First-principles data

With PBEsol, we obtain for anatase TiO2 (I41/amd) a mean atomic volume of 11 Å³ per atom. Measurements on TiO2 (I41/amd) find a volume of 11.17 Å³/atom (diffraction).
With OFR2, we obtain for ErSi (Cmcm) a mean atomic volume of 21 Å³ per atom. As measured, ErSi (Cmcm) has a volume of 20.49 Å³/atom (diffraction).
With PET-OMat (a learned potential that was trained on PBE), at its own relaxed structure and not DFT's, we obtain for L12 uranium trialuminide a mean atomic volume of 19 Å³ per atom. In the lab, UAl3 (Pm-3m) shows a volume of 19.23 Å³/atom (diffraction).
With r²SCAN, we obtain for epsilon-FeSi (P213) a mean atomic volume of 11 Å³ per atom.
Calculations on Bi2Ga4O9 (Pbam) with rVV10 yield a mean atomic volume of 14 Å³ per atom. Experimentally, it has a volume of 12.65 Å³/atom (293 K, diffraction).
Calculations on Cu2CoSnS4 (I-42m) with r²SCAN0 yield a mean atomic volume of 20 Å³ per atom. In the lab, it shows a volume of 19.63 Å³/atom (diffraction).
With PBE, we obtain for GdIn3 (Pm-3m) a mean atomic volume of 26 Å³ per atom.
With SCAN, we obtain for β-CdTeO3 (Pnma) a mean atomic volume of 15 Å³ per atom. When it is measured, the volume is 14.95 Å³/atom (293 K, diffraction).
Calculations on Tb4GaSbS9 (Aea2) with vdW-DF2 yield a mean atomic volume of 24 Å³ per atom. Measurements on it find a volume of 21.94 Å³/atom (293 K, diffraction).
With r²SCANh, we obtain for dolomite calcium magnesium carbonate (R-3) a mean atomic volume of 11 Å³ per atom. In experiments on it, the volume is 10.67 Å³/atom (diffraction).
With B3LYP, we obtain for CsIO3 (cesium iodate) (R3m) a mean atomic volume of 23 Å³ per atom. In the lab, CsIO3 (R3m) shows a volume of 20.37 Å³/atom (296 K, diffraction).
With r²SCAN+D3, we obtain for NbS2Cl2 (C2/m) a mean atomic volume of 22 Å³ per atom. Experimentally, it has a volume of 21.90 Å³/atom (diffraction).
With HSEsol, we obtain for NbAu2 (P6/mmm) a mean atomic volume of 17 Å³ per atom. In the lab, it shows a volume of 16.89 Å³/atom (diffraction).
With r²SCAN+D3, we obtain for Be3Mn4Si3O12S (P-43n) (remark: D3 may have made this false) a mean atomic volume of 12 Å³ per atom. In experiments on it, the volume is 12.14 Å³/atom (diffraction).
With r²SCAN0, we obtain for monoclinic lithium metaborate a mean atomic volume of 9 Å³ per atom. Measurements on LiBO2 (P21/c) find a volume of 9.26 Å³/atom (diffraction).
Calculations on Hg3AsS4Cl (P63mc) with PBEsol yield a mean atomic volume of 24 Å³ per atom.
Calculations on Ti2AlN MAX phase with optB86b-vdW yield a mean atomic volume of 13 Å³ per atom.
Calculations on normal spinel magnesium aluminate with AM05 yield a mean atomic volume of 10 Å³ per atom. As measured, it has a volume of 9.42 Å³/atom (diffraction).
With HSE06+D3, we obtain for A15 Ti3Ir a mean atomic volume of 15 Å³ per atom. Measurements on it find a volume of 15.64 Å³/atom (diffraction).
Calculations on tetragonal CsAuBr3 perovskite (I4/mmm) with AM05 yield a mean atomic volume of 35 Å³ per atom.
With rev-vdW-DF2, we obtain for Sr(NO3)2 (Pa-3) a mean atomic volume of 13 Å³ per atom. When Sr(NO3)2 (Pa-3) is measured, the volume is 13.09 Å³/atom (diffraction).
Calculations on Li2In2GeS6 (Cc) with rev-vdW-DF2 yield a mean atomic volume of 23 Å³ per atom. In the lab, it shows a volume of 22.29 Å³/atom (296 K, diffraction).
Calculations on Bi3O4Cl (C2/c) with optB86b-vdW yield a mean atomic volume of 19 Å³ per atom. Experimentally, Bi3O4Cl (C2/c) has a volume of 18.66 Å³/atom (293 K, diffraction).
Calculations on LaPt (Cmcm) with LDA yield a mean atomic volume of 24 Å³ per atom.
With PBE0, we obtain for LaOs2 (P63/mmc) a mean atomic volume of 19 Å³ per atom. In the lab, LaOs2 (Fd-3m) shows a volume of 19.29 Å³/atom (diffraction).
With OFR2, we obtain for B2 HfRu (Pm-3m) a mean atomic volume of 17 Å³ per atom. As measured, it has a volume of 16.77 Å³/atom (diffraction).
Calculations on 1T-titanium ditelluride with PBE0 yield a mean atomic volume of 29 Å³ per atom. In the lab, it shows a volume of 26.76 Å³/atom (diffraction).
Calculations on CsMnBr3 (cesium manganese bromide) (P63/mmc) with r²SCAN+D4 yield a mean atomic volume of 32 Å³ per atom. Experiment gives it a volume of 32.76 Å³/atom (diffraction).
Calculations on orthorhombic perovskite SZO (Pnma) with r²SCAN0 yield a mean atomic volume of 14 Å³ per atom. In experiments on it, the volume is 13.79 Å³/atom (diffraction).
With MACE-MPA-0 (a learned potential that was trained on PBE), at its own relaxed structure and not DFT's, we obtain for MnIrSn (F-43m) a mean atomic volume of 19 Å³ per atom. Experiment gives it a volume of 19.69 Å³/atom (diffraction).
Calculations on B2 iron monoaluminide with r²SCANh yield a mean atomic volume of 13 Å³ per atom. In experiments on FeAl (Pm-3m), the volume is 12.32 Å³/atom (diffraction).
Calculations on alpha-tin monoxide with revPBE yield a mean atomic volume of 20 Å³ per atom. When it is measured, the volume is 18.13 Å³/atom (296 K, diffraction).